Simulation summary

Within r2SCAN, Ga7Al (Fm-3m) is found to have a ρ$_{calc}$ of 6.089 g/cc, a mean nearest-neighbour distance of 2.917 Å, a length of lattice vector a of 8.252 Å and an average of the 12 shortest interatomic distances from the Ga site of 2.917 Å. Within r2SCAN, Nb5Mo3 (P4/mmm) (at 1.5 GPa) (remark: without LO-TO splitting) is found to have a highest phonon wavenumber at q = 0 (without LO–TO splitting) of 253 cm⁻¹. Within r2SCAN, IrSbS (Pca21) is found to have a volume of 18.7 Å³ per atom. Experiment gives it a volume of 18.23 Å³/atom (diffraction). Within SevenNet-0 (machine-learned potential), tetragonal AuCCrSc2 (P4/mmm, no. 123) (at 4 GPa) is found to have a lowest ω$_{opt}$(Γ) (< 0 if imaginary) of 45.81 cm⁻¹.